DFT results

crystal; space group; case; functional; result; observed
SrZrO2Br2; P4mm; -; DFT-LDA; mean electron effective mass 0.88 electron masses; -
Ba2ZrSnO6; Fm-3m; -; rigid-ion Morse (force field); volume 14 Å³ per atom; -
ordered Li2TiSi0.5Ge0.5O5; P-4m2; +1.2% biaxial strain in the (001) plane; PET-MAD-S 1.6 (machine-learned potential); "energy relative to the unstrained cell 1.781 meV/atom; mean in-plane stress, positive in tension 2.268 GPa"; -
InAlO3; R3; -0.5% biaxial strain in the (0001) plane; MACE-MPA-0 (machine-learned potential); "energy relative to the unstrained cell 0.711 meV/atom; mean in-plane stress, positive in tension -1.978 GPa"; -
Sc5Al3N8; P-6m2; P-6m2 order with 75% unlike pairs; DFT (r2SCAN); "lattice constant a 3.597 Å; lattice constant c 17.41 Å; density 3.555 g/cm³; mean distance to the nearest neighbour 2.077 Å"; -
layered hexagonal aluminum nitride; -; started as P63/mmc; GW (G₀W₀@PBE); calculated smallest direct gap 4.771 eV; AlN (F-43m): smallest direct gap = 5.93 eV (film, spectroscopic ellipsometry)
ordered Sc0.6Ga0.2Al0.2N; I4mm; +0.75% biaxial strain in the (001) plane; DFT (r2SCAN); mean electron effective mass 0.29 electron masses; -
ordered Ge1.5Si1.5N4; R3; -; HSE06@PBE; calculated band gap 4.4 eV; -
In2TeSe; R3m; -; r2SCAN+D3(BJ); volume 33 Å³ per atom; -
MoAlGe; P3212; +2.4% biaxial strain in the (0001) plane; DFT (PBEsol); strain normal to the (0001) plane -1.011 %; -
TaWSe4; Cmmm; -; MACE-MPA-0 (machine-learned potential); formation energy -0.3 eV per atom; -
CsCl-type TiCu; -; on the lattice of TiRu; MACE-MPA-0 (machine-learned potential); "shear modulus (Hill average) 24.08 GPa; Young's modulus (Hill average) 67.52 GPa; elastic constant C11 116.3 GPa; elastic constant C12 114.0 GPa; elastic constant C44 74.96 GPa"; unstrained TiCu (amorphous): Young's modulus = 96.7 GPa (293 K)